Computed values

| crystal | symmetry | case | functional | calculated smallest valence-to-conduction band gap at the same k-point [eV] | observed |
|---|---|---|---|---|---|
| Se7TeW4 | P3m1, trigonal | -3.6% equibiaxial strain in (0001), other strain components zero | HSE06@PBE | 1.523 | - |
| ZB InP | - | +1.2% (001) biaxial strain | r²SCAN0 | 2.231 | unstrained InP (F-43m): band gap = 1.35 eV (300 K) |
| O2Ti | P42/nmc, tetragonal | same cell size and shape as ZrO2 | GW (G₀W₀@PBE) | 3.096 | unstrained O2Ti (anatase, I41/amd): smallest direct gap = 3.5 eV |
| rhombohedral KNbO3 | - | - | HSE06@PBE | 5.175 | - |
| Mg3O4Zn | Cmmm, orthorhombic | - | r2SCAN | 4.237 | - |
| Ge3Se4Sn | Pm, monoclinic | -2.4% [010] uniaxial strain | HSE06 | 1.314 | - |
| HfO8Si3 | R3m, rhombohedral | - | optB86b-vdW | 4.273 | - |
| Ge3N8Si3 | P-6, hexagonal | -0.75% (0001) biaxial strain | PBE | 3.309 | - |
| cubic Mg2Si | - | same cell size and shape as Mg2Ge | HSE06 | 2.286 | unstrained Mg2Si (Fm-3m): smallest direct gap = 2.17 eV (roughly, at 77 K, by reflectivity) |
| HfLi2O6W | C2, monoclinic | +0.8% [001] uniaxial strain | HSE06@PBE | 5.342 | - |
| GeO2 | C2/c, monoclinic | - | PBE+D3(BJ) | 3.012 | GeO2 (rutile, P42/mnm): band gap = 4.68 eV |
| HfO4Zr | Cmmm, orthorhombic | +1.5% equibiaxial strain in (001), other strain components zero | PBE | 3.477 | - |
| BaSrZr2O6 | P4/mmm | - | PBE | 3.502 | - |
| α-BLiO2 | - | - | HSE06 | 7.454 | optical gap = 7.56 eV (vacuum-UV transmission cutoff) |
| Pb2ZrTiO6 | Pmm2 | - | HSE03 | 3.385 | - |
| Al2AsO8P | P222, orthorhombic | - | PBE+D3 | 3.484 | - |
| MoO12W3 | P4/mmm, tetragonal | -1% (001) biaxial strain | PBEsol | 0.323 | - |
| stishovite (SiO2) | P42/mnm | +1.2% shear strain between [001] and [100] | PBEsol | 5.018 | unstrained SiO2 (P42/mnm): optical gap = 8.75 eV (single crystal, 290 K, optical absorption threshold) |
| wurtzite AlN | - | - | HSE06+D3(BJ) | 5.536 | band gap = 6.2 eV (2H, direct) |
| Ge9Si | R3m, rhombohedral | -1.2% (0001) biaxial strain | LDA | 0.325 | - |
| Ge2CSe6 | C222 | at 4.5 GPa | r²SCAN+D3(BJ)-ATM | 0.281 | - |
| GaB3N2P2 | Pmm2 | - | LDA | 1.116 | - |
| Ga2NBr | P-6m2 | - | rVV10 | 0.678 | - |
| InN2Sc | C2, monoclinic | - | r²SCAN+D3(BJ) | 2.244 | - |